DFT results

A (010)-oriented surface of FTaV (#8) (6.1 Å slab) was studied in DFT-PBEsol, where its calculated electronic band gap equals 0.00 eV.

As measured, Cu3Sn (Pmmn) has a volume of 14.05 Å³/atom (diffraction). epsilon-Cu3Sn (#59) was studied in DFT-PBEsol, where its volume per atom equals 13.9 Å³ per atom.

Within DFT (LDA), F substituting for O (next to 2 Hf and 1 Nb) in TiHf2NbO8 (C2/m) (3.12% F) is found to have a length of lattice vector a of 9.485 Å, a b lattice parameter of 6.172 Å, a unit-cell edge length c of 4.739 Å, a ⟨d_NN⟩ (dopant site, 3-fold coordination) of 2.157 Å and a relative change in mean atomic volume of 0.502 %.

Within DFT (r2SCAN), Si substituting for Ge (site 2 of 2) in SnGe2N4 (P21/m) (1 in 8) is found to have a length of lattice vector a of 8.241 Å, a b lattice parameter of 3.173 Å, a unit-cell edge length c of 8.311 Å, a ⟨d_NN⟩ (dopant site, 4-fold coordination) of 1.756 Å and a relative change in mean atomic volume of -1.442 %.

A 2D sheet of HfSe6Sn2 (#12) (1 monolayer) was studied in HSE06@PBE, where its E_vac − E_VBM equals 6.30 eV.

Within DFT-PBEsol, a (110)-oriented surface of Si4TiV (#22) (8.1 Å slab) is found to have a vacuum work function of 4.20 eV.

A 2D sheet of Ga4S3Se (#8) (layer count 3) was studied in r2SCAN+D3(BJ) (remark: doubtful), where its conduction band minimum below the vacuum level equals 3.86 eV.

A (110)-oriented surface of ZrTiO4 (zirconium titanate) (#26) (3.6 Å slab) was studied in DFT-PBE, where its conduction band minimum below the vacuum level equals 3.63 eV.